Calculated properties

crystal, space group, system, theory, remark, highest zone-center phonon frequency [cm-1], experimental value
Sr₂Ca₂AsS₂Cl, "Imm2, #44", -, PBEsol, without LO-TO splitting, 234, -
W₅Cr, "P4/mmm, #123", -, HSE06, without LO-TO splitting, 331, -
Ti₂PdB₂, "Cmmm, #65", -, SevenNet-0 (machine-learned potential), doubtful: it relaxed to a cell whose proportions differ from the given one's by over 8%; without LO-TO splitting, 736, -
CsAgCaH₄, "I4mm, #107", -, PBEsol+D3(BJ), without LO-TO splitting, 1511, -
Rb₂AgAuTe₂, "P6̄m2, #187", on the lattice of K2AgAuTe2, optB88-vdW, without LO-TO splitting, 147, -
Cd₆Te₅Se, "Cm, #8", +0.75% biaxial strain in the (010) plane, MACE-MPA-0 (machine-learned potential), without LO-TO splitting, 158, -
Al₄PAs₃, "P4̄m2, #115", +3% biaxial strain in the (001) plane, r2SCAN, without LO-TO splitting, 415, -
K3ClBr2, P-3m1, -, r2SCAN, without LO-TO splitting, 168, -
cadmium diarsenide (CdAs₂), "I4₁22, #98", -1.5% biaxial strain in the (110) plane, PET-OMat-S (machine-learned potential), without LO-TO splitting, 245, -
W2Se3Te, P-6m2, -, rVV10, without LO-TO splitting, 284, -
rhombohedral potassium niobium oxide, -, "+1.5% uniaxial strain along [1-100], other dimensions held", PET-OMAD-S+D3(BJ) (machine-learned potential), without LO-TO splitting, 549, unstrained KNbO3 (R3m): highest zone-centre phonon 600 cm⁻¹ (A1(TO) frequency)
SbAsV₂O₈, "P2, #3", -, r2SCAN, without LO-TO splitting, 920, -
Hf₂Ru₆B, "Fm3̄m, #225", -, SevenNet-0 (machine-learned potential), without LO-TO splitting, 519, -
Co₂RhNi₃Mg₆, "Immm, #71", +2% biaxial strain in the (001) plane, PET-MAD-S 1.6 (machine-learned potential), without LO-TO splitting, 329, -
Heusler NbCo2Al, Fm-3m, -0.8% biaxial strain in the (001) plane, HSE06, without LO-TO splitting, 323, -
LaSc2In, P4/mmm, on the lattice of LaY2In, r2SCAN, without LO-TO splitting, 141, -
HgCd₂Sn₂Te₅, "Imm2, #44", on the lattice of HgPb2Sn2Te5, PET-OMAD-S (machine-learned potential), without LO-TO splitting, 100, -
MgY₃C, "Pm3̄m, #221", -, PET-OMAD-S (machine-learned potential), without LO-TO splitting, 280, -
Hf4Ru, I4/m, at 6 GPa, r2SCAN, without LO-TO splitting, 178, -
Ba₂IrZnO₆, "Fm3̄m, #225", -1% biaxial strain in the (001) plane, r2SCAN, not the ground state; without LO-TO splitting, 742, -
YZn₂Ge, "P4/mmm, #123", +1.6% biaxial strain in the (001) plane, LDA, without LO-TO splitting, 228, -
WTi3N4, Cmm2, -, PET-OMat-S (machine-learned potential), without LO-TO splitting, 612, -
Sn₂Mo₂CGe₃, "Pmm2, #25", -, PBEsol, without LO-TO splitting, 607, -
Ag₂Zn₂AlGaSe₆, "P1, #1", -, PBEsol, without LO-TO splitting, 372, -
CsMgSbBr6, P312, -, PBEsol, without LO-TO splitting, 250, -
BaSi2, P4332, +1% uniaxial strain along [001], PBEsol, without LO-TO splitting, 368, "BaSi2 (orthorhombic, Pnma): highest zone-centre phonon 486 cm⁻¹ (film, Raman microscopy)"
KRb₂P, "Fm3̄m, #225", -, PBEsol, without LO-TO splitting, 124, -
Mg₃Hf₃NiPd₅, "Cmm2, #35", -, r2SCAN, without LO-TO splitting, 266, -
zinc silicate (Zn₂SiO₄), "Imma, #74", -, HSE06, without LO-TO splitting, 774, -
Sc₄PAsBiSb, "P2/m, #10", -, r2SCAN, without LO-TO splitting, 286, -
TaRu₃Ge₂, "P4/mmm, #123", +0.8% uniaxial strain along [001], PET-OMat-S (machine-learned potential), without LO-TO splitting, 249, -
cubic manganese hexafluorozirconate, -, -, PET-OMat-S (machine-learned potential), without LO-TO splitting, 619, -